Calculated properties

AM05 predicts that NaOsO3 [Pnma] has a mean atomic volume of 10.8 Å^3/atom. revPBE gives hexagonal PtPb [P6_3/mmc] a mean atomic volume of 23.6 Å^3/atom. Experiment gives it a volume of 21.49 Å³/atom (diffraction). B3LYP predicts that orthorhombic K4Nb2S11 [Pca2_1] has a mean atomic volume of 28.9 Å^3/atom. As measured, K4Nb2S11 (Pca21) has a volume of 25.87 Å³/atom (293 K, diffraction). revPBE predicts that orthorhombic BiTaO4 [Pnna] has a mean atomic volume of 14.7 Å^3/atom. Experiment gives it a volume of 13.72 Å³/atom (diffraction). RPBE predicts that diaspore (AlO(OH)) [Pnma] has a mean atomic volume of 7.8 Å^3/atom. Measurements on AlO(OH) (Pnma) find a volume of 7.38 Å³/atom (diffraction). BEEF-vdW gives tetragonal YB4 [P4/mbm] a mean atomic volume of 10.1 Å^3/atom. As measured, YB4 (P4/mbm) has a volume of 10.16 Å³/atom (diffraction). r2SCAN+rVV10 predicts that monoclinic GaTe [C2/m] has a mean atomic volume of 30.4 Å^3/atom. As measured, it has a volume of 29.94 Å³/atom (diffraction). r2SCAN0 gives hexagonal Lu5Si3 [P6_3/mcm] a mean atomic volume of 22.5 Å^3/atom. In the lab, it shows a volume of 22.35 Å³/atom (diffraction). r2SCAN+D3 gives rhombohedral ReCl3 [R-3m] a mean atomic volume of 25.7 Å^3/atom. As measured, it has a volume of 26.13 Å³/atom (diffraction). B3LYP predicts that cubic Laves phase LaRh2 has a mean atomic volume of 19.5 Å^3/atom. When LaRh2 (Fd-3m) is measured, the volume is 18.49 Å³/atom (diffraction). MS2 gives orthorhombic Bi2ZnB2O7 [Pba2] a mean atomic volume of 12.1 Å^3/atom. In experiments on it, the volume is 12.13 Å³/atom (293 K, diffraction). HSE06+D3 predicts that BaCuTeF [P4/nmm] has a mean atomic volume of 21.9 Å^3/atom. SCAN predicts that CuCd(SeO3)2 [P21/c] has a mean atomic volume of 14.2 Å^3/atom. When it is measured, the volume is 14.13 Å³/atom (293 K, diffraction). OFR2 gives fluorite-type CoSi2 [Fm-3m] a mean atomic volume of 12.5 Å^3/atom. In the lab, it shows a volume of 12.87 Å³/atom (diffraction). r2SCAN+D3 gives kesterite Cu2ZnGeSe4 a mean atomic volume of 21.4 Å^3/atom. In experiments on Cu2ZnGeSe4 (I-42m), the volume is 21.73 Å³/atom (diffraction). HSE06+D3 gives double perovskite Ba2GdNbO6 [I4/m] a mean atomic volume of 14.9 Å^3/atom. In the lab, it shows a volume of 15.33 Å³/atom (diffraction). DFT-HSE06 predicts that FeV2O4 [Fd-3m] has a mean atomic volume of 10.8 Å^3/atom. As measured, FeV2O4 (Fd-3m) has a volume of 10.79 Å³/atom (diffraction). r2SCAN-L predicts that tetragonal PdS has a mean atomic volume of 17.7 Å^3/atom. In the lab, PdS (P42/m) shows a volume of 17.07 Å³/atom (diffraction). r2SCAN0 predicts that MnGeP2 [I-42d] has a mean atomic volume of 21.1 Å^3/atom. SCAN predicts that Ag has a mean atomic volume of 17.0 Å^3/atom. Measurements on it find a volume of 17.06 Å³/atom (diffraction). BLYP gives B11 TiAg [P4/nmm] a mean atomic volume of 18.4 Å^3/atom. In the lab, TiAg (P4/mmm) shows a volume of 17.17 Å³/atom (diffraction). LAK predicts that orthorhombic SrGa2S4 [Fddd] has a mean atomic volume of 24.3 Å^3/atom. DFT-PBE predicts that cubic Fe2MnGa [Fm-3m] has a mean atomic volume of 11.5 Å^3/atom. DFT (LDA) predicts that Er3Al5O12 garnet has a mean atomic volume of 10.3 Å^3/atom. Experiment gives it a volume of 10.75 Å³/atom (295 K, diffraction).